Computed values

compound; space group; system; functional; mean atomic volume [Å³ per atom]; measured
magnesium zirconium titanium oxide Mg4ZrTiO8; No. 12; +4.5% [001] uniaxial strain; rigid-ion Morse (force field); 12; -
BaTaO3; Pm-3m; +1% biaxial strain in the (111) plane; r²SCAN; 14; -
Li6CdTl5; P3m1; -; PBEsol; 20; -
titanium molybdenum silicide TiMoSi4; No. 38; (001) plane strained biaxially by +2%; PET-MAD-S 1.6 (machine-learned potential); 14; -
Mg4CBr4; No. 139; -; PBE; 20; -
Ge2Al2O5; No. 164; -; rev-vdW-DF2; 11; -
Hf2Si3C5; No. 156; (11-20) plane strained biaxially by +3%; PET-OMAD-S+D3(BJ) (machine-learned potential); 13; -
intermetallic AlCu; No. 187; (0001) plane strained biaxially by +1.6%; PBEsol+D3(BJ)-ATM; 13; unstrained AlCu (C2/m): volume = 14.03 Å³/atom (diffraction)
SiO2; P6422; -1.2% biaxial strain in the (11-20) plane; Vashishta (force field); 13; unstrained SiO2 (P6222): volume = 13.23 Å³/atom (diffraction)
In3NPAs; P3m1; -; PET-OMat-S (machine-learned potential); 24; -
HfZr3N4; C2/m; +1.2% uniaxial strain along [100]; PBEsol; 12; -
In3GaPSb3; No. 25; +3.6% [001] uniaxial strain; PBE; 33; -
GaAlAsP; Pmm2; at 1.5 GPa; GFN1-xTB (tight binding); 22; -
rutile zinc fluoride; No. 136; (001) plane strained biaxially by +0.8%; PBE; 12; unstrained ZnF2 (P42/mnm): volume = 11.56 Å³/atom (293 K, diffraction)
TiSi2O6; No. 21; P = 2 GPa; rigid-ion Morse (force field); 15; -
m-hafnium oxide; -; -; BLYP; 12; volume = 11.53 Å³/atom (diffraction)
lithium tantalate; No. 167; -2.25% [1-100] uniaxial strain; SevenNet-l3i5 (machine-learned potential); 11; unstrained LiTaO3 (R3c): volume = 10.56 Å³/atom (diffraction)
indium gallium aluminum arsenide In4GaAlAs6; No. 8; -; LDA; 26; -
tin iron germanide SnFeGe; No. 46; collinear AFM, moments changing sign from one (100) plane to the next; PBEsol; 16; -
indium gallium aluminum oxide In2GaAlO6; No. 8; (001) plane strained biaxially by -3%; MACE-MPA-0+D3(BJ) (machine-learned potential); 11; -
CeAsP; No. 129; -; PBE; 22; -
trigonal tellurium; -; (0001) plane strained biaxially by +1.2%; PBE+D3(BJ); 33; unstrained Te (P3121): volume = 34.00 Å³/atom (diffraction)
Ge2SbGaTe5; No. 156; P3m1 configuration, 10% heteroatomic pairs; rVV10; 30; -
Zn2SeTe; No. 115; (100) plane strained biaxially by +1%; PBEsol; 25; -